DFT results

| Compound | Symmetry | Case | Theory | Result | experiment |
|---|---|---|---|---|---|
| AgCuS | Cmcm, orthorhombic | - | HSE | calculated smallest direct gap 1.099 eV | AgCuS (room-temperature orthorhombic (beta), Cmc21): band gap = 1.25 eV (powder, 300 K, diffuse reflectance) |
| ordered Sn0.5Ge0.5O2 | - | film, in (100) orientation,, about 10 Å thick ({110} on the underlying tetragonal axes), with Te for the outermost O | GGA-PBEsol | work function 4.71 eV | - |